## triclinic Sn2VTaSe8 [P-1]
PBEsol+SOC results
average DOS within approximately ±0.4 eV of the Fermi level: 0.460 states/eV per atom
largest atomic spin magnetic moment: 1.397 Bohr magnetons
max. abs. orbital moment on a single atom: 0.025 Bohr magnetons

## In5GaAlN7 [R3m], -0.5% uniaxial strain along [0001]
MS0 results
remark: doubtful
hole effective mass (harmonic mean over directions): 0.657 m₀

## monoclinic HfBaSb2O8 [C2/m]
hybrid DFT (HSE06) results
average of the 4 shortest interatomic distances from the Sb site: 1.873 angstrom

## rhombohedral Co4Fe3 [R3]
DFT (PBEsol) results
E_form: 0.05 eV per atom

## In3AlNAs3 [P3m1]
LAK results
remark: doubtful: it includes the strain energy of another functional's geometry
E_form: -0.23 eV per atom

## cubic krypton (Kr) [Im-3m]
HSE06+BSE results
binding energy of the lowest Q = 0 exciton: 2.076 eV
spectral position of the lowest-energy bright exciton: 6.561 eV
refractive index at 589 nm including excitonic effects: 1.465
experiment: Kr (fcc, Fm-3m): exciton binding energy = 1.53 eV (Wannier series Rydberg, fitted for n >= 2); Kr (solid, Fm-3m): refractive index = 1.346 (at 546.1 nm, solid at the triple point)

## orthorhombic SnZrTe4 [Cmc2_1], [010] axis strained uniaxially by +1.5%
HSE06+D3 results
calculated bandgap: 0.69 eV

## trigonal BiInRbH [P3m1]
SG4 results
remark: without LO-TO splitting
ω_max(Γ): 1362 1/cm

## tetragonal RbGeO [I4/mmm], 3 GPa
DFT (r2SCAN) results
average DOS within approximately ±0.2 eV of the Fermi level: 0.193 states/eV per atom

## cubic HgBaKSb [P-43m]
DFT (PBEsol) results
volume per atom: 34.6 Å³/atom

## CaAu5Si2 [Immm], +1% uniaxial strain along [010], other dimensions held
hybrid DFT (HSE06) results
average DOS within approximately ±0.2 eV of the Fermi level: 0.260 states/eV per atom

## Pb2AlNbO6 [Fm-3m]
DFT (PBEsol) results
hole effective mass (harmonic mean over directions): 0.421 m₀

## orthorhombic AgMg3Nb6 [Amm2], using the Nb6AgHg3 cell parameters
DFT-LDA results
average DOS within approximately ±0.2 eV of the Fermi level: 0.742 states/eV per atom

## trigonal Sb3Ga3N5As [P3m1], (0001) biaxial strain, ε = -0.5%
N12 results
average DOS within approximately ±0.4 eV of the Fermi level: 0.235 states/eV per atom

## monoclinic C3H5AuClN [P2_1/m], 2 GPa
r²SCAN+D3(BJ) results
remark: doubtful
lattice parameter c: 9.840 angstrom
experiment: C3H5AuClN (P21/m): a = 4.463, b = 6.301, c = 10.063 Å (single crystal, 203 K, single-crystal X-ray diffraction, on the paper's own axes)

## rhombohedral Zn17Ce2 [R-3m]
PBEsol+SOC results
net magnetization: 0.06 μB/atom

## Rb2GeSe2O8 [R-3m]
GW (G₀W₀@HSE06) results
calculated bandgap: 5.60 eV

## MgPt5Pd2 [I4/mmm]
LDA+SOC results
E_form: -0.31 eV per atom

## Co2Pd5Ni5 [C2/m]
hybrid DFT (HSE06) results
average DOS within approximately ±0.4 eV of the Fermi level: 0.323 states/eV per atom
degree of spin polarisation around E_F: -35.53 %
largest atomic spin magnetic moment: 2.343 Bohr magnetons

## triclinic C13H12Cl2N2OZn [P-1]
r²SCAN+D3(BJ) results
remark: doubtful: the cell isn't fully relaxed
m_e*: 6.34 m₀

## trigonal SnW2S6 [P3m1], (0001) biaxial strain, ε = -3%
r²SCAN+D3(BJ) results
elastic strain energy: 32.76 meV/atom
average in-plane stress (tensile positive): -9.292 GPa

## trigonal Pt2HfP2 [P-3m1]
PET-OMat-S (machine-learned potential) results
volume per atom: 17.1 Å³/atom

## BaCa4Te3Se2 [Cm], +1.2% biaxial strain in the (010) plane
hybrid DFT (HSE06) results
volume per atom: 32.5 Å³/atom

## tetragonal magnesium boronitride (Mg3BN3) [P4/mmm], (001) biaxial strain, ε = -1%
hybrid DFT (HSE06) results
calculated minimum direct band gap: 1.665 eV
median energy of optical transitions: 9.164 eV
elastic strain energy: 2.173 meV/atom
average in-plane stress (tensile positive): -3.114 GPa